Mg4SnSiO8 (P3m1), +1% [0001] uniaxial strain by DFT (PBEsol) (remark: without LO-TO splitting) => top optical phonon 880 cm-1
MoSSe (P-6m2), biaxially strained by +1.5% in the (0001) plane, cell otherwise fixed by SevenNet-0+D3(BJ) (machine-learned potential) (remark: without LO-TO splitting) => top optical phonon 438 cm-1; vs measured: MoSSe (Janus 2H-type monolayer, P3m1): highest zone-centre phonon 444 cm⁻¹ (monolayer, 10 K, Raman)
AgCuCo (P3m1) by PET-OMat-S (machine-learned potential) (remark: not the ground state; without LO-TO splitting) => top optical phonon 232 cm-1
rock-salt YP (Fm-3m) by DFT (PBEsol) (remark: without LO-TO splitting) => top optical phonon 256 cm-1
Cs2Pb2F3Br3 (Pmm2) by SevenNet-l3i5 (machine-learned potential) (remark: without LO-TO splitting) => top optical phonon 343 cm-1
SrAuSi3 (I4mm), ε_biax = +0.75% in the (001) plane by PET-OMAD-S (machine-learned potential) (remark: without LO-TO splitting) => top optical phonon 370 cm-1
Sn2ZrTiO6 (P4mm) by DFT (PBE) (remark: without LO-TO splitting) => top optical phonon 783 cm-1
TaNi3 (Fm-3m) by DFT (PBEsol) (remark: without LO-TO splitting) => top optical phonon 243 cm-1
Co2NiRh2CuAl6 (Pmm2) by MACE-MPA-0 (machine-learned potential) (remark: without LO-TO splitting) => top optical phonon 344 cm-1
Pb2CGe (Cm) by PET-MAD-S 1.6 (machine-learned potential) (remark: without LO-TO splitting) => top optical phonon 464 cm-1
BaAl2SnO6 (R32) by rigid-ion Morse (force field) (remark: without LO-TO splitting) => top optical phonon 847 cm-1
GaAlSe3 (R32) by MACE-MPA-0+D3(BJ) (machine-learned potential) (remark: without LO-TO splitting) => top optical phonon 287 cm-1